Computed values

Crystal	Symmetry	System	Functional	Remark	Result	experiment
NbAg	Pmma, orthorhombic	-	rSCAN	-	density of states within about 0.2 eV of the Fermi level 0.601 states/eV per atom; mean Fermi velocity 4.643 10⁵ m/s	-
AuI (gold(I) iodide)	P42/ncm, tetragonal	-	LDA	-	volume 29.4 Å³/atom	volume = 32.48 Å³/atom (diffraction)
Pb3SnO	Pm-3m, cubic	-	MACE-MPA-0 (machine-learned potential)	without LO-TO splitting	top optical phonon 85 cm-1	-
2H-zinc sulphide	-	wurtzite-type initial configuration	PBEsol	-	density 4.220 g/cm³; mean distance to the nearest neighbour 2.317 Å; lattice constant a 3.779 Å; lattice constant c 6.202 Å; shortest distance from Zn to another atom 2.317 Å	density = 4.09 g/cm³ (wurtzite 2H, X-ray density), a = 3.82, c = 6.26 Å (wurtzite 2H, synthetic)
LiLaIn6	P4/mmm, tetragonal	-	RPBE	-	computed band gap 0.00 eV	-
TaNbO5	P21/m	+1.5% biaxial strain in the (001) plane	PET-OMAD-S (machine-learned potential)	-	volume 14.0 Å³/atom	-
Na4SnS4 (sodium tetrathiostannate)	P-421c, tetragonal	[110] axis strained uniaxially by -1%	PBE	-	lattice constant a 7.905 Å; lattice constant c 7.013 Å; density 2.568 g/cm³; mean distance to the nearest neighbour 2.600 Å; shortest distance from S to its first shell of neighbours 2.428 Å; longest distance from S to its first shell of neighbours 2.428 Å	unstrained Na4SnS4 (P-421c): a = 7.842 Å (single crystal, 296 K, single-crystal X-ray diffraction); unstrained Na4SnS4 (tetragonal, P-421c): density = 2.637 g/cm³ (calculated from X-ray cell)
NaRh3Cr2O8	R3m, rhombohedral	-	PBE+U	-	largest spin moment on one atom 3.600 μB	-
monoclinic hafnia	-	under 3 GPa pressure	PBEsol	-	longest distance from O to its first shell of neighbours 2.202 Å; change in volume -1.639 %	-
ilmenite-type ZnGeO3	R-3	-2% uniaxial strain along [1-100]	PBE	-	computed smallest direct gap 2.225 eV	-
LiMg6GaO8	P4/mmm	+2% uniaxial strain along [110], other dimensions held	PBE	-	lowest optical phonon at the zone centre (negative if imaginary) 115.9 cm⁻¹; mean electronic relative permittivity 3.467; long-wavelength refractive index (mean over directions) 1.862	-
ordered GeS0.5Se0.5	Pmn21, orthorhombic	-	r2SCAN+rVV10	-	volume 22.5 Å³/atom	-
Na2CaNI	P4/mmm, tetragonal	-	PBE	-	volume 23.3 Å³/atom	-
Pb2ZrRuO6	P4/mmm, tetragonal	-	LDA	-	energy of formation -2.02 eV/atom	-
Ni5Pd3	I4/mmm, tetragonal	biaxially strained by +1% in the (001) plane	MACE-MPA-0 (machine-learned potential)	-	volume 12.8 Å³/atom	-
Pb2TiNbO6	P4/mmm, tetragonal	-	PBE	-	net moment 0.00 μB/atom	-